DFT results

In2GaP3 [P3m1], -2.25% biaxial (0001) strain at constant perpendicular cell length by DD-RSH-CAM => calculated energy gap 1.5 eV
CaAl2C2 [P-3m1] by LAK => calculated minimum vertical band gap 2.409 eV
CuGa2AsS2 [I-4m2], [100] axis strained uniaxially by -1% by HISS => calculated energy gap 1.7 eV
beta-Al2TiO5 by r2SCAN+D3(BJ) => formation energy from the elements -3.3 eV/atom; vs experimental value: formation enthalpy = -2625.5 kJ/mol (298 K)
MgRhCuGa [F-43m] by HSE => B0 129 GPa
YRuCu [Imma] by r²SCAN => formation energy from the elements -0.3 eV/atom
SiO2 [Ibam], ε_biax = -2.4% in the (010) plane by GGA-PBEsol => calculated minimum vertical band gap 5.744 eV; vs experimental value: unstrained SiO2 (P42/mnm): optical gap = 8.75 eV (single crystal, 290 K, optical absorption threshold)
Ta2Pd3 [Fmmm] by HSE => average volume per atom 16 Å³/atom
Pd5AlGe [P4/mmm] by optB88-vdW => formation energy from the elements -0.6 eV/atom
Y6N3S2O [C2/m] by r²SCAN => calculated energy gap 0.0 eV
10H-ZnS, ε_biax = -2.4% in the (0001) plane by HSE => calculated minimum vertical band gap 3.434 eV; vs experimental value: unstrained ZnS (β, F-43m): band gap = 3.54 eV (300 K)
Ga2B2As2PSb [P2] by GGA-PBEsol => Debye temperature from elastic constants 419.3 K
IrPTe [P213] by LDA => average volume per atom 18 Å³/atom
MoN [P63/mmc], +1.5% uniaxial strain along [0001] by LDA => average volume per atom 10 Å³/atom; vs experimental value: unstrained MoN (P63mc): volume = 10.01 Å³/atom (diffraction)
Zr4CdGa [I422], [110] axis strained uniaxially by -1% by r²SCAN => lowest zone-centre optic mode frequency (negative when imaginary) 89.34 1/cm
PbSi3Ge4 [R3m], ε_biax = -0.75% in the (0001) plane by LAK => N(E) within ~0.2 eV of EF 0.116 states/eV per atom
LuInOSe2 [P4/nmm] by r²SCAN => C33 119.2 GPa, C44 20.91 GPa, Poisson's ratio (Voigt–Reuss–Hill average) 0.320, longitudinal sound speed in the polycrystalline material 4.111 km/s, transverse sound velocity vt of the polycrystalline aggregate 2.116 km/s, Debye temperature from elastic constants 257.2 K
CaInGeH [P3m1] by rSCAN => formation energy from the elements -0.4 eV/atom
Rb2CaMgF6 [Fm-3m] by SevenNet-0+D3(BJ) (machine-learned potential) => lowest zone-centre optic mode frequency (negative when imaginary) 74.37 1/cm
Zr3HfCN3 [P4mm] by MACE-MPA-0 (machine-learned potential) => C44 132.1 GPa, Poisson's ratio (Voigt–Reuss–Hill average) 0.251, longitudinal sound speed in the polycrystalline material 7.366 km/s, transverse sound velocity vt of the polycrystalline aggregate 4.245 km/s, Debye temperature from elastic constants 608.7 K
NaSbO2 [C2/c] by GGA-PBEsol => average volume per atom 15 Å³/atom
KAuC2 [P42/mmc], ε_biax = +2.4% in the (001) plane by r2SCAN+rVV10 => energy relative to the unstrained structure 18.84 meV per atom, average in-plane stress (tensile positive) 5.075 GPa
K6OTe2 [Fm-3m] by r2SCAN+D3(BJ)-ATM => lowest zone-centre optic mode frequency (negative when imaginary) 47.19 1/cm, one-third of the trace of the high-frequency dielectric tensor 3.808, direction-averaged n(0) 1.952, optical anisotropy Δn (ne − no) 0.000
BaScTe2F [P4/mmm] by r²SCAN => calculated minimum vertical band gap 0.505 eV